Within DFT (LDA), Al$_{4}$Mo [I4/m, no. 87] is found to have a V/N of 14.8 Å³ per atom. stannite-type Cu$_{2}$S$_{4}$SnZn was studied in DFT-HSE06, where its V/N equals 20.2 Å³ per atom. In experiments on Cu2S4SnZn (I-4), the volume is 20.02 Å³/atom (293 K, diffraction). Within MACE-MPA-0 (machine-learned potential), Ag$_{3}$CuNi [Cm, no. 8] (at 16 GPa) is found to have a V/N of 13.8 Å³ per atom. Within DFT-PBEsol, AlSb (-3.6% biaxial strain in the (001) plane) is found to have a V/N of 28.2 Å³ per atom. Experimentally, unstrained AlSb (F-43m) has a volume of 28.86 Å³/atom (diffraction). Within DFT-r2SCAN, K$_{2}$PbTe$_{4}$Zr [P2/m, no. 10] is found to have a V/N of 35.5 Å³ per atom. Within r2SCAN+D3(BJ), HfRuBr6 [P-31m] is found to have a V/N of 28.9 Å³ per atom. Within DFT-PBEsol, Nowotny–Juza LiPZn is found to have a V/N of 15.2 Å³ per atom. Measurements on it find a volume of 16.08 Å³/atom (diffraction). Co$_{3}$Ge [Pm-3m, no. 221] was studied in DFT-PBEsol, where its V/N equals 10.8 Å³ per atom. N$_{2}$Si [Pa-3, no. 205] (-1.2% biaxial strain in the (001) plane) was studied in GFN1-xTB (tight binding), where its V/N equals 7.5 Å³ per atom. Within DFT-HSE06, La2NiCuGe2 [P-6m2] is found to have a V/N of 21.8 Å³ per atom. Within DFT-PBEsol, ordered Mg$_{1.5}$Zn$_{0.5}$TiO$_{4}$ [R-3m, no. 166] is found to have a V/N of 10.5 Å³ per atom. Within DFT (LDA), CdCsNaO$_{2}$ [C2/m, no. 12] is found to have a V/N of 18.5 Å³ per atom.